[r²SCAN+rVV10] rhombohedral PbTe2Zn (space group R3m): average volume per atom = 32.5 A^3/atom
[r2SCAN] orthorhombic CeHf2O6 (space group Pca2_1): average volume per atom = 12.0 A^3/atom
[r2SCAN] cubic AsPtY (space group F-43m): net magnetic moment μ = 0.00 μ_B/atom
[r2SCAN] tetragonal AgO (space group P4_2/mmc): net magnetic moment μ = 0.00 μ_B/atom
[r2SCAN] monoclinic Cr2NiS4 (space group C2/m): electron density-of-states effective mass = 1.14 m0, electron effective mass in the lightest direction = 0.49 m0, heaviest principal electron mass = 2.05 m0, energy separation to the next conduction band at the CBM = 1.14 eV, hole density-of-states effective mass = 1.53 m0, hole effective mass in the lightest direction = 0.28 m0
[r2SCAN] orthorhombic Br3OW (space group Immm): net magnetic moment μ = 0.00 μ_B/atom
[HSE06] orthorhombic AlGa2InSb4 (space group Pmn2_1): calculated minimum direct band gap = 0.82 eV
[PBEsol] tetragonal MgRa2 (space group I4/mmm): electron-phonon-coupling-weighted log-average phonon energy = 7.0 meV, λ⟨ω²⟩ = 34 meV²
[r²SCAN+rVV10] hexagonal SiThZn (space group P6_3/mmc): density = 8.67 g/cm3, decomposition energy ΔEd (compound minus competing phases) = -91 meV atom⁻¹, cohesive energy (E_coh) = 4.98 eV atom⁻¹, N(EF) = 0.20 per eV per atom
[r2SCAN] YNiGa2 (space group Cmcm): fraction of incident solar radiation absorbed by a flat surface = 40 %, plasmonic figure of merit −ε′/ε″ at 633 nm = 0.29, R(633 nm) = 56 %, visible light transmission (VLT) at 10 nm film thickness = 34 %, variation of reflectance R with polarisation at 633 nm = 2 points, avg. imaginary dielectric constant from band-to-band transitions (800–2500 nm) = 26.6
[r²SCAN, at 300 K with vibrations] tetragonal B2C2La (space group I4/mcm): vibrationally corrected r²SCAN volume at 300 K = 11.74 A^3/atom [experiment: B2C2La (P4/mbm): volume = 11.55 Å³/atom (diffraction)]
[G0W0 with the Bethe-Salpeter equation (from r²SCAN)] trigonal MoO6Sc2 (space group P-31m): calculated G0W0+BSE optical gap = 2.81 eV, G0W0-BSE energy of the first direct exciton = 2.81 eV, calculated Eb of the optical-gap exciton = 0.20 eV